| Formula | Space group | System | Method | Remark | Result | expt. |
|---|---|---|---|---|---|---|
| coesite (silicon(IV) oxide) | C2/c, No. 15 | (010) plane strained biaxially by +1.6% | non-SCC DFTB (tight binding) | - | cell volume per atom 11.2 Å³/atom | unstrained SiO2 (C2/c): volume 11.39 Å³/atom (diffraction) |
| Cu3Ag | I4/mmm, No. 139 | - | r²SCAN | - | volumetric mass density 9.576 g/cm^3; mean NN distance 2.633 Å; a 3.733 Å; length of lattice vector c 7.429 Å; mean Ag-site bond distance (CN = 8) 2.633 Å | - |
| Ca2PbCl6 | P-31m | +1.5% biaxial strain in the (0001) plane | vdW-DF-cx | - | cell volume per atom 29.1 Å³/atom | - |
| La5Cu4Al | P4/mmm, No. 123 | - | GGA-PBEsol | doubtful | density of electronic states g(E) within roughly 0.2 eV on either side of the Fermi level 0.877 states/eV per atom | - |
| Ta2Co2Al | P4/mbm, No. 127 | (001) plane strained biaxially by +1.5% | r²SCAN | - | a 6.925 Å; length of lattice vector c 3.008 Å; volumetric mass density 11.67 g/cm^3; mean NN distance 2.525 Å; minimum distance from Co to its nearest neighbors 2.475 Å; largest Co–ligand distance in the first coordination shell 2.724 Å | - |
| Sc5Ir4Ga | P4/mmm, No. 123 | - | GGA-PBEsol | - | formation energy per atom -0.95 eV atom⁻¹ | - |
| beta-trisilicon tetranitride | - | -0.8% uniaxial deformation along [0001] | HSE06@PBE | - | calculated direct band gap 6.152 eV | unstrained Si3N4 (cubic spinel, Fd-3m): band gap 4.8 eV (powder, soft X-ray absorption and emission spectroscopy) |
| CoGa2O6 | Pnnm, No. 58 | ferromagnetic order | GGA-PBEsol | - | density of electronic states g(E) within roughly 0.4 eV on either side of the Fermi level 0.508 states/eV per atom; spin polarization ratio near the Fermi energy -68.88 %; largest on-site spin moment 1.159 μB | - |
| V4Mo3Ir | P4/mmm | - | LDA | - | optical reflectivity at a wavelength of 589 nm 65.64 %; refractive index at a wavelength of 589 nm 3.528; imaginary part of the refractive index at 589 nm 4.536; refractive index at a wavelength of 193 nm 0.848; imaginary part of the refractive index at 193 nm 2.893 | - |
| HfWTi3C5 | R3m | at 2 GPa | r²SCAN | - | calculated electronic band gap 0.00 eV | - |
| Cu2Al2SeTe3 | C2, No. 5 | - | HSE06 | doubtful: it includes the strain energy of another functional's geometry | formation energy per atom -0.58 eV atom⁻¹ | - |
| BaGd2Se3 | C2/m | - | HSE06 | - | cell volume per atom 27.7 Å³/atom | - |
| LaSc5SiSe3S2 | Cm, No. 8 | - | optB88-vdW | doubtful: it includes the strain energy of another functional's geometry | formation energy per atom -1.79 eV atom⁻¹ | - |
| LaYTa2O8 | P2, No. 3 | - | GGA-PBEsol | - | cell volume per atom 12.8 Å³/atom | - |
| GaAl3P3Sb | R3m, No. 160 | - | HSE06 | - | bulk modulus B 79 GPa | - |
| W2VSnS8 | Imm2, No. 44 | - | r²SCAN | - | density of electronic states g(E) within roughly 0.4 eV on either side of the Fermi level 0.212 states/eV per atom; spin polarization ratio near the Fermi energy 31.46 %; largest on-site spin moment 1.288 μB | - |
| Rh3Ni | R-3m | - | r²SCAN+SOC | - | net magnetization 0.27 μB per atom | - |
| C6HBr2N3O6 | C2, No. 5 | pressurized to 3 GPa | HSE06+D3(BJ) | - | lowest optical phonon frequency at Γ (imaginary shown as negative) 48.64 cm-1 | - |
| Pt3Ni5Ge3Si5 | Cm, No. 8 | pressurized to 3 GPa | LDA | - | calculated electronic band gap 0.00 eV | - |
| Nb2V2CN3 | Cmmm, No. 65 | - | LDA | - | density of electronic states g(E) within roughly 0.2 eV on either side of the Fermi level 0.593 states/eV per atom | - |
| WMo3S2Te6 | Imm2 | +1.5% biaxial strain in the (010) plane | rev-vdW-DF2 | - | me* 0.63 mₑ | - |
| VWTiHf2N5 | Imm2, No. 44 | - | MACE-MPA-0 (machine-learned potential) | without LO-TO splitting | maximum zone-center phonon frequency (no LO-TO splitting) 571 cm-1 | - |
| Cs3Na3Bi2 | P3m1 | - | PET-OMAD-S (machine-learned potential) | - | bulk modulus B 9 GPa | - |
| AlSnSb | P-3m1 | - | HSE06 | - | calculated electronic band gap 0.86 eV | - |
| Ba2PrRuO6 | P4/mmm, No. 123 | - | MACE-MPA-0 (machine-learned potential) | - | arithmetic mean of the Voigt and Reuss shear moduli 58.48 GPa; VRH Young's modulus 150.0 GPa; C11 201.7 GPa; C12 104.3 GPa; C13 59.11 GPa; C33 192.2 GPa | - |
| C10H4O2Se4 | P-1, No. 2 | using the C10H4O2S4 cell parameters | r²SCAN+D3(BJ) | - | harmonic average of the effective mass of holes over crystal directions 1.823 mₑ | - |
| Fe3SnSe2 | P63/mmc | on the lattice of Fe3SnTe2 | rVV10 | - | net magnetization 1.14 μB per atom | - |
| ordered InP0.75As0.25 | R3m, No. 160 | - | LDA | - | cell volume per atom 25.6 Å³/atom | - |
| Ba2CoNiN2 | Pmmm, No. 47 | - | GGA-PBEsol | - | cell volume per atom 17.9 Å³/atom | - |
| Cu3N | Pm-3m | +3.6% shear strain between [001] and [110] | GAM | - | elastic strain energy 0.812 meV per atom; σ_shear 0.480 GPa | - |
| Al6Se5S | P3m1, No. 156 | pressurized to 2 GPa | PBEsol+D3(BJ) | - | calculated direct band gap 2.098 eV | - |
| Zn2Cd3S3Se2 | Imm2, No. 44 | - | r²SCAN | - | calculated direct band gap 1.420 eV | - |